Simulation summary

UNi2P2 in I4/mmm, (100) surface, 5.6 Å film
functional: LDA
remark: doubtful
work function: 4.25 eV

(11-20)-oriented Ti₃CoS₆ surface in #148, 11.5-Å-thick slab
functional: PBEsol
work function: 5.39 eV

TaMoB, (001) slab, approximately 8 Å thick, indexed in the ordered unit cell, with W on the outermost Mo sites
functional: PBEsol
work function: 4.01 eV

(100)-oriented Fe₄Co₃Pd surface in #139, 9.6-Å-thick slab
functional: HISS
work function: 4.52 eV

(110)-oriented RbSb₂ surface in #12, 15.9-Å-thick slab
functional: PBEsol
work function: 3.84 eV

(100)-oriented delta-platinum dibismuthide surface, 11.2-Å-thick slab
functional: r2SCAN+SOC
work function: 4.29 eV

SrAuBi₂, (100) slab, approximately 7 Å thick, indexed in the ordered unit cell, with Eu on the outermost Sr sites
functional: PBEsol
work function: 3.79 eV

La6GeTe3S2 in C2/m, (010) surface, 12.9 Å film
functional: PBEsol
work function: 2.64 eV

NiAl in P3m1, (11-20) surface, 5.4 Å film
functional: r2SCAN
work function: 4.38 eV
experimental value: NiAl (CsCl structure (B2), Pm-3m): work function 4.81 eV ((110) face, photoemission low-energy cutoff)

Ti3GaO in Cmcm, (110) surface, 5.9 Å film
functional: PBEsol
work function: 3.58 eV

(110)-oriented HfTi₂V₂N₅ surface in #139, 8.5-Å-thick slab
functional: PBEsol
work function: 2.96 eV

(001)-oriented Ti₂As surface in #62, 4.1-Å-thick slab
functional: PBEsol
work function: 4.11 eV